First-principles data

Compound; Symmetry; System; Functional; Result; lab value
HfO4Si; C2, no. 5; -; PBE; volume 23.3 Å³ per atom; HfO4Si (I41/amd): volume = 10.73 Å³/atom (diffraction)
Al3Rh; Pm-3m, no. 221; +2% uniaxial strain along [111], other dimensions held; rev-vdW-DF2; theoretical band gap 0.00 eV; -
Mn2NdSi2; I4/mmm, no. 139; -; PBEsol; "density of states within about 0.2 eV of the Fermi level 1.563 states/eV per atom; spin polarisation near the Fermi level 56.22 %; largest spin moment on one atom 2.855 μB"; ordered moment = 2.83 μB (for Nd, 1.6 K, neutron diffraction)
Al2Y; Fd-3m, no. 227; -; PBE; density of states within about 0.2 eV of the Fermi level 0.588 states/eV per atom; -